{"compound": "Ga₃Co₂La₃", "space_group": "C2/m", "method": "DFT-PBEsol", "mean atomic volume [Å³ per atom]": 21.0}
{"compound": "MnFeAl4", "space_group": "P4/mmm", "method": "DFT-r2SCAN", "mean atomic volume [Å³ per atom]": 13.3}
{"compound": "MgBaSe₂", "space_group": "Cmcm", "method": "r2SCAN+rVV10", "mean atomic volume [Å³ per atom]": 29.4}
{"compound": "C₆ON₂S₄F", "space_group": "Cmc2₁", "experiment": "volume = 14.19 Å³/atom (293 K, diffraction)", "method": "r2SCAN+rVV10", "mean atomic volume [Å³ per atom]": 13.7}